Calculated properties

DFT-r2SCAN run on B₇NP₆ (I4̄m2), -3.6% [001] uniaxial strain, lateral dimensions fixed finished: calculated bandgap = 0.62 eV
DSH run on HgZn₃TeS₃ (Cm) finished: calculated bandgap = 1.57 eV
r2SCANh run on BaSr3Ge2Se8 (Pm) finished: calculated bandgap = 2.34 eV
vdW-DF3-opt2 run on In₂B₂AsBi₃ (C2) finished: calculated bandgap = 0.00 eV
DFT-HSE06 run on TaIrZn (Imm2) finished: calculated bandgap = 0.00 eV
evGW0@r2SCAN run on Cs₂TlInTe₂ (Pm) finished: calculated bandgap = 2.02 eV
DFT-r2SCAN run on Hg₃SSeTe (P3m1), with the lattice vectors of Cd₃SSeTe finished: calculated bandgap = 0.00 eV
DFT-HSE06 run on HgCd₃S₂Se₂ (R3m) finished: calculated bandgap = 0.00 eV
N12-SX run on MgCN₂ (magnesium cyanamide) (R3̄m) finished: calculated bandgap = 5.27 eV
DFT-HSE06 run on Ta₄TiCN₄ (P3m1) finished: calculated bandgap = 0.00 eV
DFT-HSE06 run on monoclinic AgCNS finished: calculated bandgap = 3.52 eV; vs expt.: AgCNS (C2/c): band gap = 3.4 eV (powder, nanostructure, diffuse reflectance)
DFT-HSE06 run on PbTi₂O₅ (Pmmn) finished: calculated bandgap = 3.71 eV